Simulation summary

With DFT (PBEsol), we obtain for L10 TiGa (P4/mmm) (-1.2% biaxial strain parallel to (001)) a lattice parameter a of 2.746 Å, a c lattice constant of 3.946 Å, a mass per unit volume of 6.561 g/cm^3, a mean nearest-neighbour distance of 2.746 Å, a shortest bond length from Ga to its first coordination sphere of 2.746 Å and a distance from Ga to its farthest first-shell neighbor of 2.768 Å.
With rev-vdW-DF2, we obtain for wurtzite boron nitride a lattice parameter a of 2.551 Å, a c lattice constant of 4.221 Å, a mass per unit volume of 3.464 g/cm^3, a mean nearest-neighbour distance of 1.565 Å and a minimum B–neighbor distance d_min of 1.565 Å. When it is measured, a = 2.55 Å (wurtzite, 300 K) and the density is 3.48 g/cm³ (wurtzite, 300 K).
Calculations on Ta2Mo3Co3 (Amm2) (at 3 GPa) with DFT (PBE) yield a lattice parameter a of 4.362 Å, a cell length b of 5.192 Å, a c lattice constant of 10.11 Å, a mass per unit volume of 11.99 g/cm^3, a mean nearest-neighbour distance of 2.571 Å and a shortest bond length from Ta to its first coordination sphere of 2.566 Å.
Calculations on Ti3Te4 (C2/m) (+0.5% biaxial strain in the (001) plane) with DFT (PBE) yield a lattice parameter a of 14.48 Å, a cell length b of 3.829 Å, a c lattice constant of 7.069 Å, a mass per unit volume of 6.358 g/cm^3, a mean nearest-neighbour distance of 2.763 Å and a shortest bond length from Ti to its first coordination sphere of 2.720 Å.
With DFT (PBEsol), we obtain for SrHfCu8Ge2 (Cmmm) (-1.6% biaxial strain in the (010) plane) a lattice parameter a of 4.860 Å, a cell length b of 8.776 Å, a c lattice constant of 8.064 Å, a mass per unit volume of 8.881 g/cm^3, a mean nearest-neighbour distance of 2.513 Å and a shortest bond length from Sr to its first coordination sphere of 2.852 Å.
Calculations on Al2 Ba1 O6 Zr1 (P4/mmm) (pressure: 2.5 GPa) with DFT (PBEsol) yield a lattice parameter a of 3.730 Å, a c lattice constant of 7.427 Å, a mass per unit volume of 6.083 g/cm^3, a mean nearest-neighbour distance of 1.991 Å, a shortest bond length from O to its first coordination sphere of 1.802 Å and a distance from O to its farthest first-shell neighbor of 1.911 Å.
Calculations on RbCaI3 (Pnma) with DFT (PBEsol) yield a lattice parameter a of 10.32 Å, a cell length b of 4.605 Å, a c lattice constant of 17.01 Å, a mass per unit volume of 4.160 g/cm^3 and a mean nearest-neighbour distance of 3.202 Å.
Calculations on Ge3 O8 Sn1 (Immm) (under uniaxial strain of -2.4% in the [010] direction) with DFT (PBEsol) yield a lattice parameter a of 6.010 Å, a cell length b of 6.192 Å, a c lattice constant of 6.423 Å, a mass per unit volume of 6.455 g/cm^3, a mean nearest-neighbour distance of 1.897 Å and a shortest bond length from O to its first coordination sphere of 1.861 Å.
With DFT (r2SCAN), we obtain for D023 zirconium trialuminide a lattice parameter a of 3.998 Å, a c lattice constant of 17.22 Å, a mass per unit volume of 4.156 g/cm^3, a mean nearest-neighbour distance of 2.828 Å, a shortest bond length from Zr to its first coordination sphere of 2.829 Å and a distance from Zr to its farthest first-shell neighbor of 3.016 Å. Measurements on ZrAl3 (I4/mmm) find a = 4.014, c = 17.315 Å (powder X-ray diffraction) and a density of 4.098 g/cm³ (X-ray density).
With DFT (PBEsol), we obtain for baddeleyite-type hafnium oxide (+1% biaxial strain parallel to (010)) a lattice parameter a of 5.150 Å, a cell length b of 5.131 Å, a c lattice constant of 5.318 Å, a mass per unit volume of 10.09 g/cm^3, a mean nearest-neighbour distance of 2.072 Å and a shortest bond length from O to its first coordination sphere of 2.037 Å. As measured, HfO2 (P21/c) has a = 5.117, b = 5.175, c = 5.291 Å (on the paper's own axes). As measured, unstrained HfO2 (monoclinic, P21/c) has a density of 10.3 g/cm³ (powder).
Calculations on HfZrN2 (P-6m2) (-3.6% biaxial strain in the (0001) plane) with DFT (PBEsol) yield a lattice parameter a of 3.029 Å, a c lattice constant of 5.526 Å, a mass per unit volume of 11.26 g/cm^3, a mean nearest-neighbour distance of 2.221 Å, a shortest bond length from Hf to its first coordination sphere of 2.213 Å and a distance from Hf to its farthest first-shell neighbor of 2.213 Å.
With DFT (PBEsol), we obtain for Nd1 Ni2 Si2 (I4/mmm) a lattice parameter a of 3.965 Å, a c lattice constant of 9.606 Å, a mass per unit volume of 6.990 g/cm^3 and a mean nearest-neighbour distance of 2.452 Å. As measured, it has a = 4.019, c = 9.577 Å (diffraction).
Calculations on Ba3 Cd2 Sb4 (C2/m) (under uniaxial strain of +2% in the [010] direction) with DFT (PBE) yield a lattice parameter a of 18.06 Å, a cell length b of 5.031 Å, a c lattice constant of 7.745 Å, a mass per unit volume of 5.720 g/cm^3, a mean nearest-neighbour distance of 3.149 Å and a shortest bond length from Ba to its first coordination sphere of 3.476 Å. As measured, Ba3 Cd2 Sb4 (C2/m) has a = 17.835, b = 4.867, c = 7.684 Å (120 K, X-ray diffraction, on the paper's own axes).
With r2SCAN+D3(BJ), we obtain for Ga3 In3 S2 Se4 (Cm) (under uniaxial strain of -3% in the [100] direction) a lattice parameter a of 16.16 Å, a cell length b of 3.827 Å, a c lattice constant of 11.97 Å, a mass per unit volume of 5.053 g/cm^3, a mean nearest-neighbour distance of 2.471 Å and a shortest bond length from Se to its first coordination sphere of 2.433 Å.
With DFT (PBE), we obtain for titanium orthosilicate (C2) a lattice parameter a of 5.644 Å, a cell length b of 9.775 Å, a c lattice constant of 9.165 Å, a mass per unit volume of 1.839 g/cm^3, a mean nearest-neighbour distance of 1.680 Å and an angle between the a and c axes of the conventional cell of 90.01 deg.
With DFT (PBEsol), we obtain for Au1 Cr1 S2 (R-3m) a lattice parameter a of 3.450 Å, a c lattice constant of 21.29 Å, a mass per unit volume of 7.110 g/cm^3 and a mean nearest-neighbour distance of 2.309 Å. As measured, Au1 Cr1 S2 (R-3m) has a = 3.502, c = 21.531 Å (powder X-ray diffraction).
With DFT (r2SCAN), we obtain for C2 Ta1 Ti1 (C2/m) a lattice parameter a of 10.33 Å, a cell length b of 3.118 Å, a c lattice constant of 5.392 Å, a mass per unit volume of 9.819 g/cm^3, a mean nearest-neighbour distance of 2.174 Å and an angle between the a and c axes of the conventional cell of 100.1 deg.
Calculations on Co6 Mo1 W1 (P-6m2) (under uniaxial strain of -1.5% in the [11-20] direction) with DFT (PBE) yield a lattice parameter a of 5.102 Å, a c lattice constant of 4.100 Å, a mass per unit volume of 11.50 g/cm^3, a mean nearest-neighbour distance of 2.472 Å, a shortest bond length from Co to its first coordination sphere of 2.441 Å and a distance from Co to its farthest first-shell neighbor of 2.632 Å.
With DFT (PBEsol), we obtain for CuVSSe (Pmm2) (-0.5% biaxial strain in the (001) plane) a lattice parameter a of 3.837 Å, a cell length b of 3.843 Å, a c lattice constant of 5.288 Å, a mass per unit volume of 4.803 g/cm^3, a mean nearest-neighbour distance of 2.289 Å and a shortest bond length from Se to its first coordination sphere of 2.408 Å.
With PBE+U, we obtain for RbKCoF4 (P-1) a lattice parameter a of 5.896 Å, a cell length b of 5.896 Å and a c lattice constant of 14.24 Å.
With DFT (PBE), we obtain for Cd1 Mg6 O8 Zn1 (P4/mmm) (+1.5% biaxial strain parallel to (001)) a lattice parameter a of 4.429 Å, a c lattice constant of 8.578 Å, a mass per unit volume of 4.457 g/cm^3, a mean nearest-neighbour distance of 2.109 Å, a shortest bond length from O to its first coordination sphere of 2.002 Å and a distance from O to its farthest first-shell neighbor of 2.287 Å.
Calculations on Ca4Cr6MoO16 (Fmm2) with PBE+U yield a lattice parameter a of 13.20 Å, a cell length b of 13.39 Å and a c lattice constant of 10.36 Å.
Calculations on Ag2 Au1 Ir1 Lu4 (R-3m) (under uniaxial strain of -1.2% in the [0001] direction) with DFT (PBEsol) yield a lattice parameter a of 4.877 Å, a c lattice constant of 23.47 Å, a mass per unit volume of 13.44 g/cm^3, a mean nearest-neighbour distance of 2.888 Å, a shortest bond length from Ag to its first coordination sphere of 2.901 Å and a distance from Ag to its farthest first-shell neighbor of 3.456 Å.
With DFT (PBEsol), we obtain for Co1 Mn2 O3 (Immm) (-2.4% biaxial strain parallel to (001)) a lattice parameter a of 2.965 Å, a cell length b of 4.186 Å, a c lattice constant of 9.196 Å, a mass per unit volume of 6.307 g/cm^3, a mean nearest-neighbour distance of 2.094 Å and a shortest bond length from Mn to its first coordination sphere of 2.095 Å.
Calculations on a 2D sheet of S8 Sn1 Ti3 with DFT (PBEsol) yield a lattice parameter a of 6.904 Å, a mean nearest-neighbour distance of 2.434 Å and a distance between the outermost atomic planes of 2.886 Å.
Calculations on As1 Cu1 F3 Li4 (P6/mmm) (pressure: 3 GPa) with DFT (PBEsol) yield a lattice parameter a of 5.023 Å, a c lattice constant of 4.867 Å, a mass per unit volume of 3.486 g/cm^3, a mean nearest-neighbour distance of 1.965 Å, a shortest bond length from As to its first coordination sphere of 2.434 Å and a distance from As to its farthest first-shell neighbor of 2.434 Å.
Calculations on B3 Ga1 P4 (P-43m) (P-42m-type ordering) with DFT (PBEsol) yield a lattice parameter a of 4.762 Å, a mass per unit volume of 3.476 g/cm^3 and a mean nearest-neighbour distance of 2.041 Å.
Calculations on copper chromite (Fd-3m) (+1.5% biaxial strain parallel to (111)) with DFT (PBE) yield a lattice parameter a of 8.417 Å, a mass per unit volume of 5.161 g/cm^3, a mean nearest-neighbour distance of 1.992 Å, a shortest bond length from Cu to its first coordination sphere of 2.019 Å, a distance from Cu to its farthest first-shell neighbor of 2.034 Å and a (111) out-of-plane strain of -1.404 %. As measured, unstrained CuCr2O4 (spinel, Fd-3m) has a = 8.35 Å. As measured, unstrained CuCr2O4 (tetragonal, I41/amd) has a density of 5.4 g/cm³ (298 K).
With PBE+U, we obtain for Al3 Cu3 O8 V1 (R-3m) a lattice parameter a of 5.810 Å and a c lattice constant of 15.38 Å.
Calculations on gamma-tungsten trioxide (under uniaxial strain of -1.6% in the [100] direction) with DFT (PBE) yield a lattice parameter a of 7.609 Å, a cell length b of 7.606 Å, a c lattice constant of 7.877 Å, a mass per unit volume of 6.756 g/cm^3, a mean nearest-neighbour distance of 1.810 Å and a shortest bond length from O to its first coordination sphere of 1.782 Å. Experiment gives WO3 (monoclinic, P21/c) a = 7.297, b = 7.528, c = 7.68 Å (powder, P21/n setting, XRD Rietveld refinement, on the paper's own axes). Experiment gives unstrained WO3 (P21/c) a density of 7.16 g/cm³ (crystalline, approximate).
Calculations on C8 Nb3 Ta5 (R3m) (under uniaxial strain of +1.5% in the [0001] direction) with DFT (PBE) yield a lattice parameter a of 3.156 Å, a c lattice constant of 63.01 Å, a mass per unit volume of 11.73 g/cm^3, a mean nearest-neighbour distance of 2.240 Å, a shortest bond length from Ta to its first coordination sphere of 2.231 Å and a distance from Ta to its farthest first-shell neighbor of 2.250 Å.
With DFT (PBEsol), we obtain for Al1 Ga1 P2 (R3m) a lattice parameter a of 3.838 Å, a c lattice constant of 19.32 Å, a mass per unit volume of 3.206 g/cm^3, a mean nearest-neighbour distance of 2.295 Å, a shortest bond length from Al to its first coordination sphere of 2.377 Å and a distance from Al to its farthest first-shell neighbor of 2.507 Å.